## KLu2NbO6 (space group C2/m)
DD-RSH-CAM results
calculated minimum direct band gap: 6.759 eV

## Mg$_{3}$Cd$_{3}$Se$_{5}$Te (space group P3m1)
WC results
calculated minimum direct band gap: 0.770 eV

## MgWSe4 (space group C2/c)
rVV10 results
remark: doubtful: the gap is so narrow that the bands may be crossed or inverted
calculated minimum direct band gap: 0.246 eV

## MoSSe (space group Cm), +1.5% biaxial strain in the (100) plane
rVV10 results
calculated minimum direct band gap: 1.120 eV

## Li2LuYSe4 (space group P2/m), on the lattice of Li2LaYSe4
WC results
calculated minimum direct band gap: 1.556 eV

## hexagonal Na3Sb (space group P63/mmc)
HSE06 results
calculated minimum direct band gap: 1.040 eV
measured: band gap 1.1 eV (hexagonal, n-type photocathode)

## AgKCsSb (space group P2$_{1}$/m), -2.4% biaxial strain in the (001) plane
HSE06 results
calculated minimum direct band gap: 1.652 eV
strain-induced change in total energy: 2.348 meV per atom
mean in-plane stress σ$_{∥}$ (positive = tensile): -0.402 GPa

## zinc-blende InP (space group F-43m), +3.6% shear strain between [001] and [110]
HSEsol results
calculated minimum direct band gap: 1.311 eV
strain-induced change in total energy: 4.918 meV per atom
τ$_{shear}$: 1.747 GPa
measured: unstrained InP (zincblende, F-43m): band gap 1.34 eV (300 K, direct)

## AuLaNaP (space group F$\bar{4}$3m)
HSEsol results
calculated minimum direct band gap: 0.936 eV

## BaZnOSe (space group P63mc)
HSE06 results
calculated minimum direct band gap: 3.086 eV

## Zn$_{7}$CdSe$_{2}$Te$_{6}$ (space group Pmm2), +1.6% biaxial strain in the (010) plane, other dimensions held
HSE06 results
calculated minimum direct band gap: 1.768 eV

## InGa2AlAs4 (space group Pmm2), -0.8% biaxial strain in the (001) plane
HSE06 results
calculated minimum direct band gap: 1.293 eV
strain-induced change in total energy: 1.088 meV per atom
mean in-plane stress σ$_{∥}$ (positive = tensile): -0.906 GPa

## CuAuCdGeS3Te (space group P1), at 2 GPa
HSE06 results
remark: doubtful: two programs disagree under PBEsol
calculated minimum direct band gap: 0.998 eV

## LaCaCsCl$_{6}$ (space group P312), on the lattice of CsCaLaBr6
DSH results
calculated minimum direct band gap: 9.275 eV

## InHgF3 (space group Pm-3m)
HSE06 results
calculated minimum direct band gap: 4.159 eV

## Li3Sb (space group Fm-3m), +1.2% shear strain between [110] and [001]
r2SCAN+D3(BJ) results
calculated minimum direct band gap: 3.148 eV
measured: Li3Sb (Fm-3m): smallest direct gap 3.1 eV (film, optical)

## Sn$_{4}$CdTe$_{5}$ (space group I4)
vdW-DF results
remark: doubtful: the gap is so narrow that the bands may be crossed or inverted
calculated minimum direct band gap: 0.883 eV

## Ag2CuAsS4 (space group I-4)
revPBE0 results
calculated minimum direct band gap: 2.343 eV

## CTe$_{2}$ (space group Pa$\bar{3}$), at 6 GPa
rev-vdW-DF2 results
calculated minimum direct band gap: 0.557 eV

## rhombohedral KNbO3 (space group R3m), +0.8% biaxial strain in the (11-20) plane
DD-PBE0 results
calculated minimum direct band gap: 4.883 eV

## anti-ReO3 Cu$_{3}$N, +1.5% biaxial strain in the (001) plane
HSE06 results
calculated minimum direct band gap: 1.742 eV
strain-induced change in total energy: 4.980 meV per atom
mean in-plane stress σ$_{∥}$ (positive = tensile): 3.695 GPa
measured: Cu3N (Pm-3m): smallest direct gap 2.15 eV (film, deposited in pure N2 at 5.0 Pa, Tauc plot)

## CdZn3Te4 (space group P-4m2)
CAM-B3LYP results
calculated minimum direct band gap: 4.409 eV

## ZnSrO$_{2}$ (space group P3$_{1}$21), on the lattice of BaZnO2
optB86b-vdW results
calculated minimum direct band gap: 1.964 eV
measured: ZnSrO2 (Pnma): band gap 3.95 eV (nanostructure, optical absorption edge)

## ZrPd2O6 (space group P-31m), -0.5% uniaxial strain along [1-100]
ωB97X results
calculated minimum direct band gap: 7.799 eV